1. RbTl2CdBr5 (#140): r2SCAN+rVV10 E_f -1.2 eV/atom
2. TcAlGe (#107): DFT-r2SCAN number of 4d electrons per technetium atom in filled states 6.4, centroid of the occupied Tc 4d PDOS (E_VBM = 0) -2.29 eV, number of 3p electrons per aluminum atom in filled states 2.1, centroid of the occupied Al 3p PDOS (E_VBM = 0) -4.44 eV, number of 4s electrons per germanium atom in filled states 1.3, centroid of the occupied Ge 4s PDOS (E_VBM = 0) -9.08 eV
3. CoPtCu (#129): DFT-r2SCAN real dielectric function ε_1(633 nm) -13, dielectric loss factor ε″ at 633 nm wavelength 23
4. Eu2CuGe4O12 (P-1): DFT-r2SCAN effective mass of electrons at an angle of 10° to the crystallographic c axis 32 mₑ
5. ZrTiCoIr (#216): DFT-r2SCAN net spin moment 0.4 μ_B/atom
6. YSc4S4 (#12): DFT-r2SCAN plasma frequency 2.98 eV, root mean square (RMS) electron velocity on the Fermi surface 3.52 ×10⁵ m/s, resistivity–mean free path product (ρλ) 21.3 ×10⁻¹⁶ Ω m², lowest plasma frequency ω_p 2.57 eV, highest plasma frequency ω_p in any direction 3.45 eV, ρ × λ (best axis) 18.1 ×10⁻¹⁶ Ω m²
7. La2Ti2O7 (#36): r2SCAN + spin-orbit coupling r2SCAN band gap with spin-orbit coupling 3.29 eV [measured: La2Ti2O7 (monoclinic perovskite, P21): band gap 3.8 eV]
8. Sc5MgPt6 (#71): DFT-r2SCAN absorptive part of the interband relative permittivity at 3 eV 4.1, absorptive part of the interband relative permittivity at 5 eV 16
9. Nb2FeAl3 (#194): DFT-r2SCAN computed bandgap energy 0.0 eV
10. Mg2PdZn2 (#15): DFT-r2SCAN absorptive part of the interband relative permittivity at 0.5 eV 107, absorptive part of the interband relative permittivity at 0.75 eV 54, absorptive part of the interband relative permittivity at 1 eV 36, absorptive part of the interband relative permittivity at 1.25 eV 25, absorptive part of the interband relative permittivity at 1.5 eV 20, absorptive part of the interband relative permittivity at 2 eV 11
11. RbZnMnCl5 (#15): r2SCAN+U+rVV10 Bader partial charge averaged over Rb sites 0.87 e, Bader partial charge averaged over Zn sites 1.18 e, Bader partial charge averaged over Mn sites 1.47 e, Bader partial charge averaged over Cl sites -0.71 e
12. NbCo2Ni (#166): DFT-r2SCAN plasma frequency 2.65 eV, root mean square (RMS) electron velocity on the Fermi surface 2.60 ×10⁵ m/s, resistivity–mean free path product (ρλ) 22.8 ×10⁻¹⁶ Ω m², lowest plasma frequency ω_p 2.39 eV, highest plasma frequency ω_p in any direction 2.76 eV, ρ × λ (best axis) 21.7 ×10⁻¹⁶ Ω m²
13. K2Be2Si3O9 (#14): DFT-HSE06 computed bandgap energy 6.7 eV
14. Rb2ZnO2 (P21/c): DFT-r2SCAN ∂E_g/∂p 104 meV/GPa, computed ∂E_g/∂(ln V) -3.21 eV, computed direct band gap deformation potential ∂E_g,dir/∂ln V -3.19 eV, bulk modulus (K) 30.9 GPa
15. Zr2Ni6Si (C2/m): DFT-r2SCAN (remark: metallic, and in good metals electrons carry most of the heat) B/G 2.37, v_l 6.17 km/s, shear-wave speed c_s 3.21 km/s, mean acoustic wave velocity 3.59 km/s, T_D 457 K, amorphous limit of the lattice thermal conductivity 1.3 W m-1 K-1
16. Mn3OF5 (#10): r2SCAN+U Bader partial charge averaged over Mn sites 1.74 e, Bader partial charge averaged over O sites -1.16 e, Bader partial charge averaged over F sites -0.81 e
17. Ti2PtAu (#123): DFT-r2SCAN slope of ln(magnetic moment) vs. ln(volume) 0.89, bulk modulus (K) 175 GPa
18. Mg2MnTe3 (#9): r2SCAN+rVV10 minimum Mn–Te interatomic distance 2.73 Å, minimum Mg–Te interatomic distance 2.78 Å
19. Pd4AuSb (#12): DFT-r2SCAN E_f -0.3 eV/atom
20. BaPtAuZn2 (#107): DFT-r2SCAN plasma frequency 5.01 eV, root mean square (RMS) electron velocity on the Fermi surface 7.00 ×10⁵ m/s, resistivity–mean free path product (ρλ) 14.9 ×10⁻¹⁶ Ω m², lowest plasma frequency ω_p 4.75 eV, highest plasma frequency ω_p in any direction 5.14 eV, ρ × λ (best axis) 14.2 ×10⁻¹⁶ Ω m²
21. MgNpBr6 (#12): r2SCAN+rVV10 Bader partial charge averaged over Mg sites 1.72 e, Bader partial charge averaged over Np sites 2.15 e, Bader partial charge averaged over Br sites -0.64 e
22. FeTa2S5 (#63): r2SCAN+rVV10 number of 3d electrons per iron atom in filled states 6.7, occupied Fe 3d band centre relative to E_F -2.40 eV, number of 5d electrons per tantalum atom in filled states 3.8, number of 3p electrons per sulfur atom in filled states 4.5, occupied S 3p band centre relative to E_F -3.76 eV
23. BiCuS2 (Pm): DFT-r2SCAN mean atomic volume 22 Å³ per atom [measured: BiCuS2 (Pnma): volume 21.81 Å³/atom (diffraction)]
24. Ag2FeI4 (#121): r2SCAN+U+rVV10 Bader partial charge averaged over Ag sites 0.33 e, Bader partial charge averaged over Fe sites 1.03 e, Bader partial charge averaged over I sites -0.42 e
25. YSc2MgPt4 (R-3m): DFT-r2SCAN elastic constant C11 198 GPa, elastic constant C12 101 GPa, elastic constant C13 99.4 GPa, elastic constant C33 109 GPa, elastic constant C44 37.8 GPa, elastic constant C14 -12.0 GPa
26. Li3Tl3CaI8 (R-3m): r2SCAN+rVV10 electric field gradient V_zz at Ca 0.39 ×10²¹ V/m², EFG asymmetry (Ca) 0.00, magnitude of the Ca quadrupole coupling constant 0.386 MHz, highest nuclear quadrupole resonance frequency of calcium 0.083 MHz
27. Sr3Ru2Sn7 (Cmmm): DFT-r2SCAN electric field gradient V_zz at Ru -2.52 ×10²¹ V/m², EFG asymmetry (Ru) 0.79, magnitude of the Ru quadrupole coupling constant 28.0 MHz, highest nuclear quadrupole resonance frequency of ruthenium 7.67 MHz
28. Mo2Al13 (#2): DFT-r2SCAN density of states at the Fermi level 0.24 per eV per atom
29. SrAl2O4 (#40): DFT-r2SCAN mean atomic volume 14 Å³ per atom [measured: SrAl2O4 (P21): volume 13.71 Å³/atom (diffraction)]
30. Ni3Pt (Pmmn): DFT-r2SCAN Bader partial charge averaged over Ni sites 0.22 e, Bader partial charge averaged over Pt sites -0.67 e
31. Ti3Si (#59): DFT-r2SCAN optical absorption per unit volume of a small spherical particle in water between 400 and 700 nm 13 μm²/μm³, optical absorption per unit volume of a small spherical particle in water between 700 and 1350 nm 4.5 μm²/μm³
32. ScMgHf2 (P4mm): DFT-r2SCAN DOS at the Fermi level (SOC included) 0.73 per eV per atom, SOC-corrected cohesive energy 4.42 eV/atom